compound	space group	system	expt.	functional	remark	calculated direct band gap [eV]
monoclinic HfSiC2	Cm	-	-	HSE06@PBE	-	1.576
orthorhombic NbBiPb2O6	Amm2	-	-	DFT-PBEsol	-	1.768
orthorhombic WSnO5	Pmc21	under biaxial strain of -1.6% in the (100) plane	-	DFT-PBE	-	2.071
trigonal GaSc2N3	P-3m1	-	-	GW (G0W0@PBE)	-	3.024
Cd3ZnS4	P-43m	on the lattice of Cd3ZnSe4	-	HSE06@PBE	-	1.857
rhombohedral HfGe4SiN8	R3m	under biaxial strain of +0.8% in the (10-10) plane	-	SCAN	-	2.138
rhombohedral Al2B3As5	R3m	-	-	HSEsol	-	1.365
trigonal ZrHf2Se6	P-3m1	-	-	HSE06@PBE	-	2.036
Ge3N4	P31c	-	-	optB88-vdW	-	2.393
monoclinic Ga2AlInO6	Cm	+3.6% strain along the [100] axis, no transverse cell relaxation	-	r²SCAN0	-	4.775
rutile SnO2	-	under biaxial strain of -1% in the (001) plane	unstrained SnO2 (P42/mnm): band gap 3.5 eV (approximate)	GW (G0W0@PBE)	-	1.872
AgSbO2	P4mm	-	-	PBE0@PBE	doubtful: the step to a band edge, which was taken from another method's bands, may not hold here	2.970
trigonal GaBP2	P3m1	-	-	DFT-r2SCAN	-	1.307
monoclinic ZnMgAs2O7	C2	-	-	HSE06@PBE	-	4.685
R-Nb2O5	-	+2% strain along the [100] axis, no transverse cell relaxation	unstrained Nb2O5 (orthorhombic T-phase, Pbam): band gap 3.42 eV (powder, UV-vis spectroscopy)	HSE06@PBE	-	4.722
trigonal In2Al3YN6	P3m1	using the YAl3Ga2N6 cell parameters	-	DFT-HSE06	-	2.524
monoclinic Al2Ga3InN6	Cm	+2% (001) biaxial strain, out-of-plane dimension fixed	-	DFT-r2SCAN	-	1.929
In2PAs	F-43m	-1.6% biaxial strain in the (001) plane	-	DFT-PBEsol	doubtful: the gap is so narrow that the bands may be crossed or inverted	0.078
antiferrodistortive TiSrO3	-	-	band gap 3.2 eV (single crystal, 4.2 K, spectroscopic ellipsometry)	PBE0	-	4.067
rhombohedral BiLiO3	R-3	-	BiLiO3 (Pccn): optical gap 1.8 eV (diffuse reflectance)	r²SCAN+D4	-	1.891
Al5GaP6	P31m	-0.8% biaxial strain in the (0001) plane	-	DFT-HSE06	-	2.882
tetragonal HgAg2I4	I-4	+2.4% (001) biaxial strain, out-of-plane dimension fixed	HgAg2I4 (I-4): band gap 2.45 eV (nanostructure, diffuse reflectance)	HSE06@PBE	-	2.183
Cu3NbSe2S2	Cmm2	+1% biaxial strain in the (001) plane	-	GW (G0W0@PBE)	-	2.755
tetragonal MgO	P42/mnm	+2% strain along the [001] axis, no transverse cell relaxation	unstrained MgO (rock salt, Fm-3m): band gap 7.7 eV	GW (G0W0@PBEsol)	-	5.520